Ca2NiWO6 (P21/c) by r2SCAN+U → free path beyond which half of the heat is carried at 300 K by the Boltzmann equation in r2SCAN+U 33.4 nm, share of the heat-carrying phonons' scattering that is by four-phonon collisions at 300 K by the Boltzmann equation in r2SCAN+U 6.3 %, share of the lattice thermal conductivity in r2SCAN+U at 300 K that is left in grains of 50 nm 62 %
Y3Cu3Sb4 (yttrium copper antimonide) (I-43d, No. 220) by HSE06 → lattice thermal conductivity along a at 300 K by the Boltzmann equation in HSE06 2.54 W/(m K), lattice thermal conductivity along b at 300 K by the Boltzmann equation in HSE06 2.54 W/(m K), lattice thermal conductivity along c at 300 K by the Boltzmann equation in HSE06 2.54 W/(m K), free path beyond which half of the heat is carried at 300 K by the Boltzmann equation in HSE06 26.5 nm, mean lattice thermal conductivity with one isotope of each element at 300 K by the Boltzmann equation in HSE06 2.56 W/(m K), share of the heat-carrying phonons' scattering that is by four-phonon collisions at 300 K by the Boltzmann equation in HSE06 5.5 %; vs experiment: thermal conductivity 3.8 W/(m K) (300 K, less the electrons' part)
MgHg2O3 (Cmc21) by HSE06 → calculated band gap 0.86 eV
B3 magnesium oxide by HSE06 → calculated least direct gap 5.27 eV; vs experiment: MgO (Fm-3m): band gap 7.8 eV